Calculated properties

compound, space group, theory, result, expt.
tetragonal CsAuBr3 perovskite, "I4/mmm, tetragonal", r²SCAN-L, length of lattice vector a 7.808 angstrom; lattice parameter c 11.476 angstrom, "a = 7.759, c = 11.308 Å (tetragonal distorted perovskite, powder X-ray diffraction)"
RbInS2, "C2/c, monoclinic", LAK, length of lattice vector a 11.265 angstrom; b-axis lattice constant 11.265 angstrom; lattice parameter c 15.643 angstrom; lattice parameter β 100.49 °, "a = 11.065, b = 11.064, c = 15.58 Å (single crystal, 153 K, single-crystal X-ray diffraction, on the paper's own axes)"
langasite-type STGS, -, HSEsol, length of lattice vector a 8.241 angstrom; lattice parameter c 5.038 angstrom, "a = 8.293, c = 5.077 Å (single crystal, single-crystal X-ray diffraction)"
Mn4Nb2O9, P-3c1, r²SCAN+D4, length of lattice vector a 5.275 angstrom; lattice parameter c 14.246 angstrom, "a = 5.329, c = 14.315 Å (diffraction)"
sodium chloride (NaCl), -, optB86b-vdW, length of lattice vector a 5.615 angstrom, "a = 5.63 Å (NaCl type, 298 K)"
D022 titanium trialuminide, -, r2SCAN meta-GGA, length of lattice vector a 3.821 angstrom; lattice parameter c 8.559 angstrom, "a = 3.844, c = 8.596 Å (D0_22)"
cerium tritelluride (CeTe3), "Cmcm, orthorhombic", BEEF-vdW, length of lattice vector a 4.454 angstrom; b-axis lattice constant 26.541 angstrom; lattice parameter c 4.456 angstrom, "b = 26.02 Å (single crystal, X-ray diffraction, on the paper's own axes)"
Ba3NiTa2O9, P-3m1, PBE+U, length of lattice vector a 5.813 angstrom; lattice parameter c 7.151 angstrom, "a = 5.755, c = 7.075 Å (1:2 ordered hexagonal perovskite)"